Simulation summary

Formula	Symmetry	Case	Method	Remark	Calculated bandgap energy [eV]	experimental value
ordered Nb0.5Ta0.5S1.5Se0.5	No. 156	-	HSE	-	0.00	-
BaHBrCl	Pm	at 1 GPa	r2SCAN+SOC	-	5.64	-
Ag2ZnSnSe3S	Cm	-	evGW0@r2SCAN	-	0.73	-
ordered AgIn0.5Al0.5O2	No. 164	in the Ag2InGaO4 lattice	r2SCANh	-	1.85	-
Zn6HgS6Se	No. 160	-	r²SCAN	-	1.32	-
HfTi2Te3H6	No. 8	-	HSE	-	0.35	-
beta-Ga2O3	No. 12	under biaxial strain of +1% in the (001) plane	r²SCAN	-	2.90	unstrained Ga2O3 (C2/m): band gap = 4.8 eV (approximate)
BaAgBiSeS2	Pm	-	HSE	-	1.92	-
TiRh2NiB	P4/mmm	-	r2SCAN+SOC	-	0.00	-
ordered Ga0.25Al0.75N	No. 160	at 12 GPa	vdW-DF3-opt1	-	3.00	Ga0.25Al0.75N (alloy, wurtzite, P63mc): band gap = 5.25 eV (film, 300 K, deep-UV photoluminescence)
V5Mo	No. 164	under biaxial strain of -1.2% in the (0001) plane	OFR2	-	0.00	-
Mg2Si	Fm-3m	+1% biaxial strain in the (110) plane	r2SCAN0	-	1.30	unstrained Mg2Si (antifluorite, Fm-3m): band gap = 0.77 eV (0 K, indirect)
MgHg2Zn5Se8	P3m1	on the lattice of MgHg2Zn5S8	r²SCAN	-	0.89	-
FeS	No. 194	-	HSEsol	doubtful	0.65	FeS (phase not stated): band gap = 0.1 eV
ordered Mg0.4Zn0.6S0.2Te0.8	No. 160	-	GGA-PBEsol	-	0.64	-
BaSb2O4	No. 166	-	HSE06+D3	-	2.93	-
WPtCu	No. 129	under biaxial strain of -1% in the (110) plane	GGA-PBEsol	-	0.00	-
CaInSn4	No. 12	-	HSE	-	0.00	-
1T-SnSe2	No. 164	+2.25% strain along the [1-100] axis, no transverse cell relaxation	GW (G₀W₀@HSE06)	doubtful: the step to a band edge, which was taken from another method's bands, may not hold here	1.46	unstrained SnSe2 (P-3m1): band gap = 1.0 eV
NaBrF2	No. 194	at 4 GPa	DD-RSH-CAM	-	5.50	-
GeBiSe3	No. 148	-	rVV10	-	0.00	-
Sr3Be3SbAs2H3	No. 146	-	evGW0@PBEsol	-	2.37	-
3R-MoSe2	-	-0.75% [11-20] uniaxial strain	DFT-LDA	-	0.81	MoSe2 (R3m): optical gap = 1.54 eV (nanostructure, 1 layer, photoluminescence)
Ga2InAsSb2	No. 44	-	HISS	-	0.63	-